Simulation summary

With DFT (r2SCAN), we obtain for La2SbSe (Fd-3m) an average volume per atom of 31.8 A^3/atom. With hybrid DFT (HSE06), we obtain for Pd3Cd (P6_3/mmc) an average volume per atom of 16.1 A^3/atom. With PET-OMat-S (machine-learned potential), we obtain for CoPd5 (Cmmm) (at 7.5 GPa) an average volume per atom of 14.1 A^3/atom. With hybrid DFT (HSE06), we obtain for LaCuPb (P6_3mc) (-0.75% biaxial strain in the (10-10) plane) an average volume per atom of 25.3 A^3/atom. With DFT (PBEsol), we obtain for Fe3Cu4 (R3) an average volume per atom of 11.2 A^3/atom. With PET-OMAD-S (machine-learned potential), we obtain for In6AlSb7 (R3m) (+2% uniaxial strain along [0001]) an average volume per atom of 34.1 A^3/atom. With DFT (PBEsol), we obtain for Ge4SiC (P3m1) (-3% biaxial strain in the (0001) plane) an average volume per atom of 17.7 A^3/atom. Calculations on Sr2SH2 (I4/mmm) with DFT (r2SCAN) yield an average volume per atom of 19.0 A^3/atom. Experiment gives ZnTe (F-43m) a volume of 28.22 Å³/atom (diffraction). Calculations on ZnTe (P6422) with WC yield an average volume per atom of 25.8 A^3/atom. Calculations on TaRh3B (Pm-3m) with DFT (r2SCAN) yield an average volume per atom of 13.5 A^3/atom. Calculations on NiMo (Pm-3m) with mBEEF yield an average volume per atom of 12.9 A^3/atom. Measurements on Gd2CuO4 (I4/mmm) find a volume of 12.85 Å³/atom (diffraction). With SevenNet-l3i5 (machine-learned potential), we obtain for Gd2CuO4 (I4/mmm) an average volume per atom of 13.1 A^3/atom. Calculations on CoS2O7 (P-1) with DFT (PBEsol) yield an average volume per atom of 13.1 A^3/atom. Calculations on ZrPdGe2 (P4/nmm) with MACE-MPA-0 (machine-learned potential) yield an average volume per atom of 17.6 A^3/atom. Calculations on Ni12In2AlGa (I4/mmm) (-0.8% biaxial strain in the (001) plane) with PET-OMat-S (machine-learned potential) yield an average volume per atom of 12.1 A^3/atom. With AM05, we obtain for Co2SSe (I-42d) an average volume per atom of 15.9 A^3/atom.